{"compound": "SiC", "space_group": "P-6m2", "measured": "SiC (R3m): volume = 10.35 Å³/atom (diffraction)", "method": "SevenNet-0 (machine-learned potential)", "V/N [Å³/atom]": 8.0}
{"compound": "α-dialuminum trisulfide", "space_group": "P61, no. 169", "system": "(0001)-plane biaxial strain: +2%", "method": "GGA-PBE", "frequency of the lowest Γ-point optical mode (negative values denote imaginary frequencies) [cm-1]": 59.29, "ε_∞ (isotropic average)": 4.801}
{"compound": "trigonal Sn4S3Se5", "space_group": "P3m1, no. 156", "system": "fixed Mo4S3Se5 cell", "method": "r²SCAN", "calculated bandgap energy [eV]": 0.00}
{"compound": "monoclinic Mg10TlIn", "space_group": "C2, no. 5", "method": "PET-MAD-S 1.6 (machine-learned potential)", "Hill shear modulus [GPa]": 18.22, "E_Hill [GPa]": 47.52, "Poisson's ratio (Voigt–Reuss–Hill average)": 0.304, "longitudinal sound velocity v_l (polycrystalline) [km/s]": 4.341, "transverse elastic wave velocity in the polycrystal [km/s]": 2.305, "θ_D from the mean sound velocity [K]": 270.9}
{"compound": "tetragonal Cd2SSe", "space_group": "P-4m2, no. 115", "system": "(001)-plane biaxial strain: -2.4%", "method": "GGA-PBE", "hole eff. mass (directional harmonic avg.) [m_e]": 0.202, "E_strain [meV per atom]": 4.955, "average in-plane stress (σ_xx + σ_yy)/2 (tensile > 0) [GPa]": -1.159}
{"compound": "SnSi4C5", "space_group": "R3m", "method": "PET-OMAD-S+D3(BJ) (machine-learned potential)", "Hill shear modulus [GPa]": 145.0, "E_Hill [GPa]": 350.0, "elastic stiffness coefficient c11 [GPa]": 409.9, "elastic stiffness coefficient c12 [GPa]": 108.3, "elastic stiffness coefficient c13 [GPa]": 66.61, "elastic stiffness coefficient c33 [GPa]": 490.6}
{"compound": "hexagonal indium(II) telluride", "space_group": "P63/mmc, no. 194", "measured": "InTe (P63/mmc): band gap = 2.1 eV (film, 1 layer, scanning tunnelling spectroscopy)", "method": "HSE", "calculated minimum direct band gap [eV]": 0.915}
{"compound": "cubic perovskite caesium cadmium fluoride", "space_group": "Pm-3m, no. 221", "method": "GGA-PBEsol", "frequency of the lowest Γ-point optical mode (negative values denote imaginary frequencies) [cm-1]": 77.22}